First-principles data

When monoclinic Mg2CdS3 [Cc, monoclinic] is calculated with r²SCAN+rVV10, the formation energy from the elements is -1.36 eV/atom.
In the lab, MgTe (P63mc) shows a formation enthalpy of -208 kJ/mol, or -1.08 eV/atom (powder, tabulated experimental enthalpy). When zinc-blende magnesium telluride is calculated with HSE06, the formation energy from the elements is -1.04 eV/atom.
We ran HSE06 on tetragonal Ag2InGaS4 [I-4, tetragonal] and found that its formation energy from the elements is -0.60 eV/atom.
In experiments on SnTe (Fm-3m), the formation enthalpy is -60.7 kJ/mol (298 K). When rock-salt tin telluride (spin-restricted) is calculated with HSEsol, the formation energy from the elements is -0.28 eV/atom.